DFT results

Sc4NCl5 (C2/m), element: N, hole: half by r2SCAN, with half a hole => first inflection of the N K edge with half a hole 398.3 eV, first peak of the N K edge with half a hole 398.9 eV, cross-section at the first peak of the N K edge with half a hole 1.552 Mb, tallest peak of the N K edge with half a hole 401.1 eV
ZnWO4 (P2/c) by r2SCANh => static dielectric constant 17.3 [experimental value: static permittivity = 15 (microwave permittivity)]
Ruddlesden-Popper Ba2ZrO4 (I4/mmm) by AMSET without the carriers' screening of phonons (r2SCAN's bands fitted to HSE06's, with spin-orbit coupling) => mobility of electrons at 900 K by AMSET 4 cm²/(V s), peak power factor with electrons at 900 K by AMSET 3.5 μW/(cm K²), Seebeck coefficient with 10¹⁹ electrons per cm³ at 900 K by AMSET -408 μV/K, peak figure of merit with electrons at 900 K for an assumed lattice 0.25, mobility of electrons at 900 K by AMSET along the second-best axis 6 cm²/(V s), rate at which polar phonons scatter electrons in the pure crystal at 900 K 748.0 per ps
Ba₄CaTi₅O₁₅ (P4/mmm) by DFT-r2SCAN => electronic permittivity by r2SCAN 5.95
FeAu₄ (I4/m) by DFT-r2SCAN => density 16.76 g/cm³, energy above competing phases 56 meV/atom, cohesive energy 3.59 eV/atom, states at Fermi level 0.42 per eV per atom
Y₃Rh₄Hg (R-3m) by DFT-PBEsol => bulk modulus 132 GPa
TiNi₆Zn (P4/mmm), compare: mixture by RPBE against the same mixture relaxed again => energy in RPBE above the mixture of its competing phases -2 meV per atom
Co₃Pt₅ (Cmmm) by DFT-r2SCAN => largest atomic moment 2.24 μB, magnetisation 0.85 T, size of the spin polarisation at Fermi level 42 %, lead of parallel spins over the best other order 11 meV per magnetic atom
MgHfO₃ (R3c) by PBE0 => static dielectric constant 15.9
Mn2CoAl (F-43m) by DFT-r2SCAN => bulk modulus 105 GPa
BaGe₂O₅ (Cmce) by r2SCANh => static dielectric constant 13.0
rock-salt SrO by r2SCAN0, of the electrons alone, at long wavelengths => birefringence 0.000, refractive index 1.796 [experimental value: refractive index = 1.87 (at 589.3 nm, 293 K)]